When Heusler Co$_{2}$FeGe is calculated with r²SCAN, the magnetisation μ$_{0M}$ is 1.51 T and the spin polarization at E$_{F}$ is 100 %. Experiment gives it a net moment of 1.44 μB/atom.
We ran r²SCAN on B2 TiCo [#221] and found that its magnetisation μ$_{0M}$ is 0.39 T and its spin polarization at E$_{F}$ is 66 %.
We ran r²SCAN+rVV10 on C$_{4}$H$_{14}$MnN$_{8}$O$_{6}$ [#2] and found that its magnetisation μ$_{0M}$ is 0.19 T.
When the strontium nickel platinum oxide Sr$_{3}$NiPtO$_{6}$ [#167] is calculated with r²SCAN+U, the magnetisation μ$_{0M}$ is 0.16 T.